| Crystal | Symmetry | Case | Theory | Result | expt. |
|---|---|---|---|---|---|
| Cd3Mg2O6Zn | P2/m | -1.5% uniaxial strain along [010], other dimensions held | revTPSS | computed minimum vertical band gap 0.803 eV | - |
| GeHgLi2S2Se2 | Fmm2 | - | GW (G₀W₀@r2SCAN) | computed minimum vertical band gap 2.538 eV | - |
| Al2Se3 | Pna21 | +1.6% uniaxial strain along [100], other dimensions held | TPSSh | computed minimum vertical band gap 1.749 eV | unstrained Al2Se3 (wurtzite, P63mc): band gap = 3.1 eV (298 K) |
| hexagonal diamond Si | P63/mmc | - | SCC-DFTB (tight binding) | computed minimum vertical band gap 1.255 eV | Si (phase not stated): smallest direct gap = 3.4 eV (4 K) |
| CdSe | I-43m | on the lattice of HgSe | evGW0@r2SCAN | computed minimum vertical band gap 2.108 eV; median optical transition energy 5.874 eV | unstrained CdSe (α, P63mc): band gap = 1.74 eV (298 K) |
| Ba2FeH6 | Fm-3m | - | PBE0 | computed minimum vertical band gap 3.934 eV; median optical transition energy 9.745 eV | - |
| Ag2Al2S3Te | C2 | +0.8% uniaxial strain along [001] | MS-PBEl | computed minimum vertical band gap 1.966 eV | - |
| C2H12F6N2Si | C2/c | at 3 GPa | GW (G₀W₀@r2SCAN) | computed minimum vertical band gap 11.39 eV | - |
| Ag3AsS4 | Pmn21 | +6.75% shear strain between [100] and [010] | HSE06 hybrid DFT | computed minimum vertical band gap 1.685 eV; direction-averaged hole mass m_h (harmonic mean) 0.986 m0; E_strain 4.335 meV atom⁻¹; stress in shear 0.895 GPa | - |
| C14H16As2S6 | P-1 | at 4 GPa | PBEsol+D3(BJ) | computed minimum vertical band gap 0.680 eV | - |
| ordered Mo0.75W0.25Se3 | Cm | - | r2SCAN meta-GGA | computed minimum vertical band gap 0.386 eV | - |
| ClScSe | Pmmn | on the lattice of ScSCl | B1WC | computed minimum vertical band gap 2.128 eV | - |
| AgCdCuGeSe2Te2 | P1 | +1% uniaxial strain along [010] | r2SCAN0 | computed minimum vertical band gap 1.436 eV | - |
| C6H8N2 | P21/c | at 3 GPa | evGW0@r2SCAN | computed minimum vertical band gap 5.406 eV | - |
| trirutile F6Li2Ti | - | - | GW (G₀W₀@r2SCAN) | computed minimum vertical band gap 8.769 eV | - |
| AgLi3Sc4Se8 | P-3m1 | - | DFT-LDA | computed minimum vertical band gap 0.511 eV | - |
| Cu2Se3Si | Cc | -2.4% biaxial strain in the (010) plane, other dimensions held | HSE06 hybrid DFT | computed minimum vertical band gap 1.671 eV; direction-averaged hole mass m_h (harmonic mean) 0.344 m0 | - |
| Ca4F4STe | Cmmm | - | DFT (PBEsol) | computed minimum vertical band gap 2.667 eV | - |
| AuOSY | Cmme | +2% biaxial strain in the (001) plane, other dimensions held | GW (G₀W₀@r2SCAN) | computed minimum vertical band gap 1.099 eV | - |
| GaInSb7Sc5 | R3m | - | HSE06 hybrid DFT | computed minimum vertical band gap 0.798 eV | - |
| zinc-blende MgSe | F-43m | - | r2SCAN meta-GGA | computed minimum vertical band gap 3.338 eV | band gap = 4.05 eV (zinc blende, 300 K) |
| OPb | Fm-3m | on the lattice of BaO | r2SCAN0 | computed minimum vertical band gap 1.419 eV | unstrained OPb (P4/nmm): smallest direct gap = 2.84 eV (300 K, optical absorption) |
| Ca3HfO7Zr | I4mm | on the lattice of Ca3HfTiO7 | GW (G₀W₀@HSE06) | computed minimum vertical band gap 5.933 eV | - |
| Bi4MgO8 | P-1 | - | DFT-LDA | computed minimum vertical band gap 1.026 eV | - |